formula, space group, system, functional, average volume per atom [Å³/atom], experimental value
Na11BiSn4O16, "P2, monoclinic", -, r2SCAN+rVV10, 12.1, -
Ca2Au2O3, "C2/m, monoclinic", -, r2SCAN meta-GGA, 18.3, -
MnRh3Sb4, "Aem2, orthorhombic", -, r2SCAN+rVV10, 19.2, -
TaNb2O5, "P-1, triclinic", -, r2SCAN meta-GGA, 12.9, -
SrInAlO4, "P2_12_12_1, orthorhombic", -, r2SCAN+rVV10, 13.0, -
Zr3MoN5, "P-1, triclinic", -, r2SCAN+rVV10, 11.6, -
CaC2, I4/mmm, -, r2SCAN meta-GGA, 15.9, CaC2 (P-1): volume = 16.32 Å³/atom (diffraction)
Mn4Fe5, I4/mmm, -, r2SCAN meta-GGA, 12.9, -
Y3MnO6, "P2_1/c, monoclinic", -, r2SCAN+U, 13.6, -
Ag3ScGeO5, "P2_1/c, monoclinic", -, r2SCAN meta-GGA, 13.4, -
Zr2Nb2Mn3, "P6/mmm, hexagonal", -, r2SCAN meta-GGA, 17.5, -
KSr2Ni2O6, "P-1, triclinic", -, r2SCAN+U, 12.9, -
SrNbVO6, "P-1, triclinic", -, r2SCAN meta-GGA, 14.0, -
Sr2TiSiO6, "P2_12_12_1, orthorhombic", -, r2SCAN meta-GGA, 13.7, -
MgNb2Si, "Pbcm, orthorhombic", -, r2SCAN meta-GGA, 18.2, -
BiGeRuO7, "Cc, monoclinic", -, r2SCAN+rVV10, 10.9, -
Mn8Al4B8PoO24S, "P-42m, tetragonal", -, r2SCAN+U, 11.9, -
LaAl4Si3, P-3, -, r2SCAN meta-GGA, 21.6, -
Zr3Ta3Si2B, P-62m, -, r2SCAN meta-GGA, 16.9, -
ZrTa2C2, R-3m, -, r2SCAN meta-GGA, 13.5, -
Ru2P2Se, "P6_3/mmc, hexagonal", -, r2SCAN+rVV10, 15.7, -
ordered CuI0.75Br0.25, "Pm, monoclinic", -, r2SCAN meta-GGA, 26.7, -
Y2Cr2S5, Pbam, -, r2SCAN+rVV10, 19.8, -
gallium(III) oxide, "C2/c, monoclinic", -, r2SCAN+U, 10.5, "Ga2O3 (C2/m): volume = 10.44 Å³/atom (273 K, diffraction)"
V2O5, P21/m, no spin, r2SCAN+rVV10, 12.2, V2O5 (Pmmn): volume = 12.91 Å³/atom (diffraction)
cubic barium manganite, -, -, r2SCAN+U, 11.9, BaMnO3 (P63/mmc): volume = 13.03 Å³/atom (diffraction)
Sr3GaSb3, "C2/m, monoclinic", spin-restricted, r2SCAN meta-GGA, 35.2, Sr3GaSb3 (P21/c): volume = 33.64 Å³/atom (diffraction)
MgAl2GeN4, "Pmn2_1, orthorhombic", -, r2SCAN meta-GGA, 11.0, -
β-tin, -, -, r2SCAN meta-GGA, 27.6, "volume = 27.06 Å³/atom (298 K, diffraction)"
Ca5GeP2, "Pnma, orthorhombic", -, r2SCAN meta-GGA, 26.8, -
ordered Sr0.5Ca0.5AuAs, "P-3m1, trigonal", -, r2SCAN meta-GGA, 23.5, -
Mg7B, "Cmcm, orthorhombic", -, r2SCAN meta-GGA, 20.2, -